With r2SCAN+rVV10, we obtain for CsCl-type CoFe (at 4.5 GPa) a density of states within about 0.2 eV of the Fermi level of 0.365 states/eV per atom, a mean Fermi velocity of 6.352 10⁵ m/s, a spin polarisation near the Fermi level of -30.60 % and a largest spin moment on one atom of 3.004 μB. Experimentally, CoFe (CuZn type, Pm-3m) at ambient pressure has an ordered moment of 3 μB (for Fe, ordered state).

Calculations on WVC2 in Pmm2, no. 25 with revPBE yield a volume of 10.1 Å³/atom.

Calculations on NaI in Fm-3m with LDA yield a volume of 30.5 Å³/atom. Experiment gives it a volume of 33.90 Å³/atom (diffraction).

Calculations on SiGe in P-6m2 (-0.5% biaxial strain in the (10-10) plane) with GFN1-xTB (tight binding) (remark: without LO-TO splitting) yield a highest zone-center phonon frequency of 387 cm-1. As measured, Si0.5Ge0.5 (diamond-type random alloy, Fd-3m) has a highest zone-centre phonon of 490 cm⁻¹ (film, 300 K, Raman scattering).